Task: estimate the TM result for BeAs2 [C2/c, No. 15] (pressurized to 8 GPa).
Answer: hole mass (harmonic mean over directions) 0.182 m_e

Task: estimate the r2SCAN meta-GGA result for NiRuCu6 [P4/mmm, No. 123].
Answer: energy of formation 0.18 eV/atom

Task: estimate the MS-B86bl result for Pt5Co2Sn [I4/mmm] (on the lattice of Ni5Co2Sn).
Answer: density of states within about 0.2 eV of the Fermi level 0.474 states/eV per atom, spin polarisation near the Fermi level -24.34 % and largest spin moment on one atom 1.664 μB

Task: estimate the r2SCAN meta-GGA result for SrGeSb2O8 [C2/m, No. 12] (remark: doubtful).
Answer: hole mass (harmonic mean over directions) 2.347 m_e

Task: estimate the r2SCAN meta-GGA result for YBa2Ag3O6 [P4/mmm] (at 8 GPa).
Answer: change in volume -7.269 %

Q: What does rVV10 give for C7H12Cl6N6O6 [C2, No. 5] (pressurized to 2 GPa) (remark: without LO-TO splitting)?
A: The top optical phonon is 3584 cm-1.

Task: estimate the r2SCAN meta-GGA result for CePt4In [F-43m, No. 216] (biaxially strained by +1% in the (001) plane).
Answer: volume 18.6 Å³/atom

Task: estimate the PET-OMat-S (machine-learned potential) result for Ag2GeSiTe4 [Fmm2].
Answer: shear modulus (Hill average) 9.88 GPa, Young's modulus (Hill average) 26.77 GPa, Poisson's ratio (Hill average) 0.355, longitudinal speed of sound in a polycrystal 2.856 km/s, transverse speed of sound in a polycrystal 1.356 km/s and elastic Debye temperature 143.2 K

Q: What does r2SCAN meta-GGA give for Al3Y3AgCuIn [P-6, No. 174]?
A: The density of states within about 0.2 eV of the Fermi level is 0.367 states/eV per atom.

Q: What does r2SCAN meta-GGA give for elpasolite K2LiAlH6?
A: The hole mass (harmonic mean over directions) is 0.647 m_e and the median energy of the optical transitions is 7.373 eV.

Q: What does GFN1-xTB (tight binding) give for indium arsenide [P63/mmc, No. 194] (remark: doubtful: it relaxed to a cell whose proportions differ from the given one's by over 8%)?
A: The volume is 19.2 Å³/atom.
Measurements on InAs (F-43m) find a volume of 27.79 Å³/atom (diffraction).

Q: What does mBEEF give for NbCr5 [Cmmm, No. 65]?
A: The volume is 12.1 Å³/atom.

Task: estimate the OFR2 result for Pt4NiCu5 [P4/mmm, No. 123] (in the Pt4AuCu5 lattice).
Answer: density of states within about 0.2 eV of the Fermi level 1.016 states/eV per atom, spin polarisation near the Fermi level -24.08 % and largest spin moment on one atom 0.400 μB

Task: estimate the HSE06 hybrid DFT result for Li2InGaSe2Te2 [Fmm2, No. 42].
Answer: density 4.577 g/cm³ and mean distance to the nearest neighbour 2.538 Å

Q: What does WC give for ErP [Fm-3m] (+3.6% biaxial strain in the (110) plane, other dimensions held) (remark: not the ground state; doubtful: the run may have ended in a false, metastable or unconverged electronic or spin state)?
A: The density of states within about 0.2 eV of the Fermi level is 8.555 states/eV per atom, the mean Fermi velocity is 0.350 10⁵ m/s, the spin polarisation near the Fermi level is -95.89 % and the largest spin moment on one atom is 2.655 μB.
Measurements on unstrained ErP (Fm-3m) find an ordered moment of 5.7 μB (powder, for Er, neutron diffraction).

Q: What does r2SCAN+SOC give for tetragonal scheelite bismuth vanadate (biaxially strained by -0.8% in the (001) plane)?
A: The theoretical smallest direct gap is 2.355 eV.